| crystal | space group | case | measured | method | result |
|---|---|---|---|---|---|
| TaS₂ | R3̄m | -1% uniaxial strain along [11-20] | - | r²SCAN+D3(BJ) | mean density of states in a window of roughly ±0.2 eV centred on EF 0.489 states/eV per atom; Fermi-surface average of vF 5.416 10⁵ m/s; strain energy per atom 1.022 meV atom⁻¹; uniaxial stress (tension positive) -1.647 GPa |
| ordered K₀.₅Rb₂.₅AgBr₂ | C2/m | - | - | RS-DDH | theoretical lowest direct band-gap energy E_dir 3.313 eV |
| Sr₂LuInTe₄ | P2/m | at 3 GPa | - | DFT (PBEsol) | V/N 30.8 Å3/atom |
| LaNi₉Si₂ | I4₁/amd | - | - | DFT (PBE) | a 9.847 angstrom; lattice parameter c 6.219 angstrom |
| ordered Hf₂.₅Ti₀.₅C₂N | C2/m | - | - | BEEF-vdW | ΔHf -1.26 eV/atom |
| anatase-type SnO₂ | - | - | SnO2 (P42/mnm): Young's modulus = 236 GPa (298 K), Poisson's ratio = 0.29 (298 K); SnO2 (cassiterite, P42/mnm): longitudinal speed of sound = 6.95 km/s (mean value for mineral); SnO2 (rutile, P42/mnm): shear modulus = 101.8 GPa | r2SCAN meta-GGA | G_Hill 55.94 GPa; aggregate Young's modulus Y (VRH) 150.8 GPa; total-energy difference E − E_Pbca 24.05 meV atom⁻¹; ν (Hill average) 0.347; polycrystalline P-wave velocity 6.263 km/s |
| AuSnBi | F4̄3m | - | - | rVV10 | V/N 28.7 Å3/atom |
| Magnéli phase Ti₉O₁₇ | - | +1% biaxial strain in the (010) plane | Ti9O17 (P-1): a = 5.524 Å (X-ray diffraction, on the paper's own axes) | r2SCAN meta-GGA | a 5.571 angstrom; b-axis length 7.098 angstrom; lattice parameter c 14.89 angstrom; density ρ 4.228 g cm⁻³; mean nearest-neighbour (NN) spacing 1.905 angstrom; shortest O–neighbor distance in the first coordination shell 1.832 angstrom |